Simulation summary

PBEsol gives La₄Zn₄Si₃Ge (space group Imm2) a formation energy from the elements of -0.68 eV/atom.
PBEsol+DMFT gives a neutral platinum vacancy (site 2 of 4) in HfMn₂Pt₉ (space group P4/mmm) (24-atom cell) a highest long-lived on-site d-electron moment in the paramagnetic (PM) phase of 4.037 μB and a largest instantaneous d-shell moment m_inst of 4.128 μB.
SevenNet-0 (machine-learned potential) predicts that MgZnCd₂O₄ (space group Pmmm) (remark: doubtful: the cell and its end members may not have kept one structure) has an enthalpy of mixing ΔH_mix from the Pmmm end members MgCd₃O₄ and MgZn₃O₄ of 74.92 meV/atom.
HSE06 predicts that the (100) surface of Mg2Zn3S5 (space group I-4m2) (5.8 Å film) has a theoretical smallest valence-to-conduction band gap at the same k-point of 3.415 eV.
MS-PBEl gives Ta₆W₂SeSTe₁₄ (space group Pm) (remark: doubtful: the cells may differ in a second way, such as a distortion that only some of them made, so their differences needn't come from the stated change) an electronic DOS in a window of about ±0.4 eV centered on the Fermi energy of 0.566 states/eV per atom.
HSE06 gives a substitutional tin impurity at the aluminum site (site 2 of 3) in Ga₅Al₃AsSb₇ (space group Pmm2) (1 in 6) a theoretical largest energy gap near the Fermi level of 0.746 eV and a theoretical energy gap between occupied and unoccupied states of 0.000 eV.
r²SCAN+rVV10 predicts that a neutral copper interstitial in Rb₂CdCl₂Br₂ (space group I4/mmm) (35-atom cell) (remark: doubtful) has a net spin magnetic moment per cell of 0.500 μB and a largest local magnetic moment (spin contribution) of 0.044 μB.
LDA gives ordered Ba₀.₅Ca₀.₅Au (space group Fm3̄m) a formation energy from the elements of -0.70 eV/atom.
PBEsol gives Li₂NbO₃ (space group C2/m) (remark: without LO-TO splitting) a highest optical phonon frequency at Γ of 673 cm-1.
r2SCAN predicts that Co₅Ni₄ (space group I4/mmm) has a net spin magnetic moment per cell of 36.03 μB and a largest local magnetic moment (spin contribution) of 1.968 μB.
r2SCAN predicts that Sr₂N₂Cl (space group C2/c) has a minimum atomic pair distance r_min of 1.314 Å.
HSE06 predicts that the (001) surface plane of Hf₂Ti₂N₃ (space group C2/m) (15.2 Å film) has an electron work function of 3.39 eV.
PBEsol gives Na substituting for Zr in Mg2ScZrAu2Ag2 (space group P-4m2) (1 in 4) an electronic DOS in a window of about ±0.4 eV centered on the Fermi energy of 0.536 states/eV per atom.
Experimentally, Cu3V2O8 (P-1) has a volume of 11.98 Å³/atom (diffraction). PET-OMat-S (machine-learned potential) gives mcbirneyite (copper(II) orthovanadate) a V/N of 13.1 A^3/atom.
PET-MAD-S 1.6 (machine-learned potential) predicts that CaPbOPo (space group P4/nmm) has a V/N of 26.6 A^3/atom.
PBEsol predicts that the (112̄0) surface plane of NiCuAl₂ (space group R3m) (6.8 Å film) has a surface energy σ of 1.49 J/m².
PET-MAD-S 1.6 (machine-learned potential) predicts that a neutral Ge interstitial in Ba2Ag4Sn3Ge (space group P-4m2) (30-atom cell, from the pure elements) has a ΔEf of 1.27 eV.
HSE12s predicts that the (101) surface plane of PdAg₄Zn₅ (space group P4/mmm) (9.1 Å film) has an electron work function of 3.97 eV.
PBEsol gives PtAg₇ (space group Fm3̄m) an electronic DOS in a window of about ±0.4 eV centered on the Fermi energy of 0.238 states/eV per atom.
r²SCAN+rVV10 predicts that a substitutional iridium impurity at the aluminum site in L12 titanium trialuminide (space group Pm3̄m) (1 in 24) has a substitution energy of -2.18 eV.
PBEsol gives the (100) surface plane of Fe₂Ni₅ (space group C2/m) (10.0 Å film) an electronic DOS in a window of about ±0.2 eV centered on the Fermi energy of 1.129 states/eV per atom, a spin polarisation of the electronic states near the Fermi level of -67.92 % and a largest local magnetic moment (spin contribution) of 2.736 μB.
r2SCAN gives the (112̄0) surface plane of Ti₃TaGa₂C₂ (space group P3m1) (7.6 Å film) a surface energy σ of 2.62 J/m².
r2SCAN gives a substitutional germanium impurity at the carbon site (site 2 of 4) in Ta₄Nb₃C₇ (space group R3̄m) (14.3% Ge) an electronic DOS in a window of about ±0.4 eV centered on the Fermi energy of 0.398 states/eV per atom.
PBEsol gives C substituting for N (site 5 of 6) in ScIn4GaN6 (space group Cm) (1 in 18) a theoretical largest energy gap near the Fermi level of 0.261 eV and a theoretical energy gap between occupied and unoccupied states of 0.261 eV.
r²SCAN+rVV10+SOC gives a substitutional lutetium impurity at the lanthanum site in La₂Fe₂Al₂C (space group C2/m) (1 in 8) a substitution energy of 0.00 eV.
r2SCAN predicts that the (101̄1) surface plane of LaCu₂P₂ (space group P3̄m1) (12.1 Å film) has a surface energy σ of 0.61 J/m².
r²SCAN+rVV10 gives Zr₂HfTaC₂N₂ (space group C2/m) an electronic DOS in a window of about ±0.4 eV centered on the Fermi energy of 0.282 states/eV per atom.
HSE06 gives a substitutional antimony impurity at the cobalt site in PtCoO₂ (space group R3̄m) (1 in 7) a substitution energy of 4.34 eV.
PBEsol gives the (100) surface plane of EuNiGe₃ (space group I4mm) (6.4 Å film) a surface energy σ of 1.01 J/m².
PBEsol predicts that a substitutional zinc impurity at the gallium site in Sc₂Ir₃Ga (space group P3̄m1) (1 in 6) has a substitution energy of 0.61 eV.
r2SCAN gives a substitutional bromine impurity at the tellurium site (next to 6 Sn) in PbSnSeTe (space group R3̄m) (1 in 8) a unit-cell parameter a of 4.449 Å, a cell length c of 43.37 Å, a doped-site bond distance d_avg, averaged over the 6 nearest neighbours of 3.252 Å and a ΔV/V (per-atom volumes) of 0.278 %.
HSE06 predicts that a substitutional lead impurity at the iron site in FeSn₂ (iron distannide) (space group Fmmm) (1 in 12) has a substitution energy of 1.88 eV.